DFT results

Compound & Symmetry & Case & experiment & Method & Remark & Result \\
\hline
IrPtB$_4$ & Pmm2, No. 25 & - & - & vdW-DF2 & - & N(E) within ~0.4 eV of E$_F$ 0.327 states/eV per atom \\
Zr2Ta4C5Si & Pm & - & - & HSE06 & - & N(E) within ~0.4 eV of E$_F$ 0.238 states/eV per atom \\
La4Sb3O4 & C2 & - & - & PBEsol & - & N(E) within ~0.4 eV of E$_F$ 0.184 states/eV per atom \\
trichromium dicarbide (Cr$_3$C$_2$) & Cmcm, No. 63 & - & - & WC & - & N(E) within ~0.4 eV of E$_F$ 0.775 states/eV per atom \\
CaIrAl$_4$Si$_2$ & P4/mmm, No. 123 & - & - & r2SCAN & - & N(E) within ~0.4 eV of E$_F$ 0.201 states/eV per atom \\
Y$_2$TaPd$_9$ & P4/mmm, No. 123 & neutral yttrium on the palladium site (site 4 of 4), 24-atom cell & - & r2SCAN+rVV10+SOC & - & N(E) within ~0.4 eV of E$_F$ 0.385 states/eV per atom \\
Y$_5$Sc$_4$In$_4$ & I4/m, No. 87 & - & - & vdW-DF3-opt1 & - & N(E) within ~0.4 eV of E$_F$ 1.171 states/eV per atom \\
La2NiO4 & Cmce & - & ordered moment = 1.7 μB (for Ni, roughly, by neutron diffraction) & r2SCAN & - & N(E) within ~0.4 eV of E$_F$ 0.212 states/eV per atom; degree of spin polarisation around E$_F$ -66.81 %; maximum site-projected spin moment 1.520 Bohr magnetons \\
Hf$_4$TaSe$_{10}$ & C2/m, No. 12 & neutral interstitial hydrogen atom, 30-atom cell & - & rVV10 & - & N(E) within ~0.4 eV of E$_F$ 0.224 states/eV per atom \\
Ta$_2$AlC MAX phase & - & hafnium atom occupying a tantalum lattice site, 1 in 16 & - & optB86b-vdW & - & N(E) within ~0.4 eV of E$_F$ 0.311 states/eV per atom \\
La$_7$Ni$_{16}$ & Fmm2, No. 42 & platinum atom occupying a nickel lattice site (6-fold site), 1 in 32 & - & MS-PBEl & - & N(E) within ~0.4 eV of E$_F$ 0.664 states/eV per atom \\
Ti$_2$TaNbC$_4$ & Pmm2, No. 25 & - & - & HSE06 & - & N(E) within ~0.4 eV of E$_F$ 0.240 states/eV per atom \\
LaIrAuAl$_5$ & Imm2, No. 44 & - & - & vdW-DF-cx & - & N(E) within ~0.4 eV of E$_F$ 0.334 states/eV per atom \\
Mn$_2$Ga$_5$ & P4/mbm, No. 127 & - & ordered moment = 1.777 μB (for Mn, neutron diffraction) & r2SCAN & - & N(E) within ~0.4 eV of E$_F$ 0.368 states/eV per atom; degree of spin polarisation around E$_F$ 9.79 %; maximum site-projected spin moment 2.943 Bohr magnetons \\
HfTa$_2$Pt$_2$S$_{10}$ & P$\bar{1}$, No. 2 & - & - & rev-vdW-DF2 & - & N(E) within ~0.4 eV of E$_F$ 0.290 states/eV per atom \\
Hf$_3$MnN & Cmcm, No. 63 & neutral hafnium vacancy defect (site 1 of 2), 30-atom cell & - & LDA & - & N(E) within ~0.4 eV of E$_F$ 0.933 states/eV per atom; degree of spin polarisation around E$_F$ -9.26 %; total magnetization of the cell 3.632 Bohr magnetons; maximum site-projected spin moment 1.262 Bohr magnetons \\
YZrCo$_2$ & P4/mmm, No. 123 & tungsten atom occupying a zirconium lattice site, 1 in 8 & - & PBEsol & - & N(E) within ~0.4 eV of E$_F$ 0.932 states/eV per atom; degree of spin polarisation around E$_F$ -4.50 %; total magnetization of the cell 4.082 Bohr magnetons; maximum site-projected spin moment 0.327 Bohr magnetons \\
HfNi$_2$As$_2$ & P$\bar{3}$m1, No. 164 & cobalt atom occupying a nickel lattice site, 1 in 12 & - & r2SCAN & - & N(E) within ~0.4 eV of E$_F$ 0.616 states/eV per atom \\
V$_5$Pd & C2/m, No. 12 & chromium atom occupying a vanadium lattice site (site 2 of 3), 1 in 20 & - & r2SCAN & - & N(E) within ~0.4 eV of E$_F$ 0.970 states/eV per atom \\
TaPt$_9$Cu$_2$ & P4/mmm, No. 123 & - & - & PBEsol & - & N(E) within ~0.4 eV of E$_F$ 0.874 states/eV per atom \\
TiPdGe & P31m, No. 157 & - & - & rev-vdW-DF2 & doubtful: the average over energy may be far from the value at the Fermi level itself, and can even change the other way & N(E) within ~0.4 eV of E$_F$ 0.652 states/eV per atom \\
AlB2-type yttrium diboride & - & chlorine atom occupying a boron lattice site, 1 in 16 & - & SCAN & - & N(E) within ~0.4 eV of E$_F$ 0.265 states/eV per atom \\
Pd$_2$NiAu & P4/mmm, No. 123 & - & - & PBEsol & - & N(E) within ~0.4 eV of E$_F$ 1.123 states/eV per atom; degree of spin polarisation around E$_F$ -50.01 %; maximum site-projected spin moment 0.860 Bohr magnetons \\
ScRhNi$_4$ & F$\bar{4}$3m, No. 216 & - & - & HSE06 & - & N(E) within ~0.4 eV of E$_F$ 0.631 states/eV per atom; degree of spin polarisation around E$_F$ -61.21 %; maximum site-projected spin moment 0.795 Bohr magnetons \\
Y$_3$O & P6$_3$22, No. 182 & neutral yttrium vacancy defect, 24-atom cell & - & r2SCAN+SOC & - & N(E) within ~0.4 eV of E$_F$ 1.084 states/eV per atom \\
FeCo$_5$Ni$_{12}$ & Cmmm, No. 65 & - & - & r2SCAN+rVV10 & - & N(E) within ~0.4 eV of E$_F$ 0.878 states/eV per atom; degree of spin polarisation around E$_F$ -67.96 %; maximum site-projected spin moment 3.056 Bohr magnetons \\
Hf2Cu2Ga & P4/mbm & Sn substituting for Ga, 1 in 6 & - & PBEsol & - & N(E) within ~0.4 eV of E$_F$ 0.569 states/eV per atom \\
Be$_{12}$Ti & C2/m, No. 12 & - & - & PBEsol & doubtful: it relaxed to a cell whose proportions differ from the given one's by over 8% & N(E) within ~0.4 eV of E$_F$ 0.210 states/eV per atom \\
CaPtAs & I4$_1$md, No. 109 & - & - & PBEsol & - & N(E) within ~0.4 eV of E$_F$ 0.407 states/eV per atom \\
CaHf2Ni9 & R-3m & - & - & PBEsol & - & N(E) within ~0.4 eV of E$_F$ 1.069 states/eV per atom; degree of spin polarisation around E$_F$ -5.35 %; maximum site-projected spin moment 0.082 Bohr magnetons \\
Pd$_3$B & Pnma, No. 62 & - & - & rev-vdW-DF2 & - & N(E) within ~0.4 eV of E$_F$ 0.391 states/eV per atom \\
Ir$_5$Sn$_7$ & I4mm, No. 107 & platinum atom occupying an iridium lattice site (9-fold site), 1 in 15 & - & r2SCAN+rVV10 & - & N(E) within ~0.4 eV of E$_F$ 0.313 states/eV per atom \\